DFT results

Crystal; Symmetry; System; Functional; Theoretical electronic band gap [eV]; experiment
CsKAgSbCl6; F-43m; -; HSE06@PBE; 2.22; -
ordered Ge0.5Si1.5C3; #160; -; LDA; 0.00; -
Br4 Tl1 Y1; #65; +1.5% [001] uniaxial strain; WC; 2.83; -
EuBi3; P4/mmm; +1.5% biaxial strain in the (001) plane; PBEsol; 0.00; -
Au1 Bi1 O8 Te2; #3; external pressure of 4 GPa; PBEsol; 0.00; -
α-MoB; -; -; PW91; 0.00; band gap 0 eV (α, metallic, no gap)
Al1 As2 Ga2 Sb1; #156; +1.5% [11-20] uniaxial strain; PBE0+D3(BJ)-ATM; 1.17; -
Al3 B5 N8; #6; external pressure of 2 GPa; LDA; 1.19; -
ordered CsSn0.5Ge0.5Br1.5Cl1.5; #47; -; r2SCAN; 0.18; -
ordered Ba0.5Ca0.5F2; #166; under biaxial strain of +2% in the (0001) plane, other dimensions fixed; PBE; 6.24; -
cubic perovskite SrTiO3; -; under biaxial strain of -1.2% in the (110) plane; HSEsol; 3.12; unstrained SrTiO3 (Pm-3m): band gap 3.2 eV (powder, photoelectrochemical photocurrent spectrum)
La2CH2; #119; external pressure of 8 GPa; HSE06; 0.00; -
Li1 Ni2 Sn1; #225; under biaxial strain of +2% in the (110) plane; PBEsol+SOC; 0.00; -
CaSnHf2O6; Amm2; -; HSE06@PBE; 3.95; -
ordered CdS0.25Se0.5Te0.25; #6; under biaxial strain of +2% in the (001) plane, other dimensions fixed; PBEsol; 0.19; -
cubic perovskite SrSnO3; -; -; GW (G0W0@PBE); 2.34; SrSnO3 (Pnma): band gap 4.0 eV (approximate value)